First-principles data

Q: What does PET-OMat-S (machine-learned potential) give for MgBe4SSe4 in R3m?
A: The cell volume per atom is 18.5 Å³ per atom.

Q: What does DFT-PBEsol give for Sc2MnCuGe4 in Amm2?
A: The cell volume per atom is 15.7 Å³ per atom.

Task: estimate the PET-OMat-S (machine-learned potential) result for Ru5Al2In in Cmmm.
Answer: cell volume per atom 14.7 Å³ per atom

Task: estimate the SOGGA11 result for Ru4Nb3C6 in R-3m.
Answer: cell volume per atom 11.4 Å³ per atom

Task: estimate the HSEsol result for Ta2RuC in P63/mmc (under an applied pressure of 15 GPa).
Answer: cell volume per atom 12.8 Å³ per atom

Q: What does PET-OMAD-S (machine-learned potential) give for CsCl-type RuGa?
A: The cell volume per atom is 13.3 Å³ per atom.
Experimentally, it has a volume of 13.64 Å³/atom (diffraction).

Task: estimate the rev-vdW-DF2 result for Sn2PtS6 in C2/m (-0.5% biaxial strain in the (001) plane).
Answer: cell volume per atom 21.4 Å³ per atom

Task: estimate the DFT-PBEsol result for Hf5TaNbC3 in P3m1.
Answer: cell volume per atom 15.9 Å³ per atom

Task: estimate the MS-B86bl result for cubic perovskite BaNbO3.
Answer: cell volume per atom 13.9 Å³ per atom
In the lab, it shows a volume of 13.18 Å³/atom (diffraction).

Task: estimate the DFT-PBEsol result for HfTaCr2C4 in R-3m.
Answer: cell volume per atom 10.0 Å³ per atom

Q: What does DFT-r2SCAN give for Sc3MoN4 in P2/c?
A: The cell volume per atom is 10.9 Å³ per atom.

Q: What does MACE-MPA-0 (machine-learned potential) give for R-phase NiTi in P-3?
A: The cell volume per atom is 13.6 Å³ per atom.
Measurements on it find a volume of 13.66 Å³/atom (diffraction).

Task: estimate the DFT-HSE06 result for Ti2V2C3 in R-3m.
Answer: cell volume per atom 10.4 Å³ per atom

Q: What does rev-vdW-DF2 give for GaSb5 in C2/c (at 6 GPa)?
A: The cell volume per atom is 24.8 Å³ per atom.

Task: estimate the MS2 result for Hf3Si3N8 in R3 ((0001)-plane biaxial strain: +3%).
Answer: cell volume per atom 12.0 Å³ per atom

Task: estimate the DFT-r2SCAN result for double perovskite Cs2NaSmCl6 (under an applied pressure of 8 GPa).
Answer: cell volume per atom 25.7 Å³ per atom